DFT results

With GLLB-SC, we obtain for ordered Mo0.5W0.5S0.5Se1.5 (P3m1, No. 156) (-3% [0001] uniaxial strain) a theoretical bandgap energy of 0.93 eV.
With DFT-r2SCAN, we obtain for Hg3 S2 Se1 (Cm, No. 8) (remark: doubtful) a formation energy of -0.20 eV atom⁻¹.
With CHGNet 0.3.0 (machine-learned potential), we obtain for B2 HfRu (Pm-3m) a longitudinal wave speed cL in a polycrystal of 4.149 km/s, a vt (polycrystal) of 1.222 km/s and a Debye temperature from elastic wave velocities of 161.0 K.
Calculations on the zirconium tungsten aluminum carbide Zr3W3Al2C4 (P-3m1, No. 164) with DFT-PBE yield a volume of 13.8 A^3/atom.
Calculations on the Sr-Al compound Sr5Al9 (R-3m, No. 166) (biaxially strained by -2% in the (0001) plane) with vdW-DF2 yield a theoretical bandgap energy of 0.00 eV.
With PET-OMat-S+D3(BJ) (machine-learned potential), we obtain for B20 CoSi a volume of 10.5 A^3/atom.
Calculations on NaMgAs (P4/nmm) (-2.4% biaxial strain in the (001) plane) with DFT-PBE yield an energy difference ΔE with respect to the unstrained lattice of 6.960 meV atom⁻¹ and a mean in-plane normal stress in the tension-positive convention of -1.947 GPa.
Calculations on the potassium tungsten chloride K2WCl6 (Fm-3m, No. 225) with SCAN yield an electronic DOS in a window of about ±0.2 eV centered on the Fermi energy of 0.963 states/eV per atom.
Experimentally, LaRhAs (I41md) has a volume of 21.84 Å³/atom (diffraction). Calculations on the lanthanum rhodium arsenide LaRhAs (I41md, No. 109) with DFT-r2SCAN yield a volume of 22.0 A^3/atom.
With DFT-PBE, we obtain for the Li-Sc-Ta compound Li2ScTa (Pmm2, No. 25) an electronic DOS in a window of about ±0.2 eV centered on the Fermi energy of 0.839 states/eV per atom and an average electron speed at the Fermi level of 2.983 10⁵ m/s.
Calculations on a two-dimensional (2D) nanosheet of hafnium tantalum selenide HfTaSe4 (biaxial in-plane strain ε = +3%) with DFT-r2SCAN yield an electronic DOS in a window of about ±0.2 eV centered on the Fermi energy of 0.451 states/eV per atom, an energy difference ΔE with respect to the unstrained lattice of 19.91 meV atom⁻¹ and a mean in-plane 2D stress (positive = tensile) of 2.568 N/m.
Calculations on the yttrium indium fluoride YInF6 (P4/mmm, No. 123) ((110) in-plane biaxial strain of +1.5%, no out-of-plane cell relaxation) with r²SCAN+SOC yield a theoretical bandgap energy of 5.11 eV.
As measured, unstrained NiFe (tetrataenite, P4/mmm) has a = 2.533, c = 3.582 Å (X-ray diffraction) and a density of 8.275 g/cm³ (calculated from cell). With DFT-PBEsol, we obtain for L10 NiFe (P4/mmm) (-1.6% uniaxial strain along [001]) a lattice parameter along the a axis of 2.482 Å, a length of lattice vector c of 3.477 Å, a crystal density of 8.881 g/cm^3, a ⟨dNN⟩ of 2.470 Å, a min. Fe–1NN distance of 2.470 Å and a largest Fe–ligand distance in the first coordination shell of 2.482 Å.
With DFT-PBE, we obtain for Mo4IrPt3 (Pmm2) (-2.25% biaxial strain in the (001) plane) an electronic DOS in a window of about ±0.2 eV centered on the Fermi energy of 0.524 states/eV per atom.
Calculations on the calcium bismuth selenide Ca2Bi2Se5 (P-3m1, No. 164) with r²SCAN+rVV10 yield a direction-averaged hole mass mh (harmonic mean) of 0.399 m0.
Calculations on cubic double perovskite ScBa2TaO6 (P4/mmm-ordered, unlike-pair fraction 100%) with MACE-MPA-0 (machine-learned potential) yield a formation energy of -3.34 eV atom⁻¹.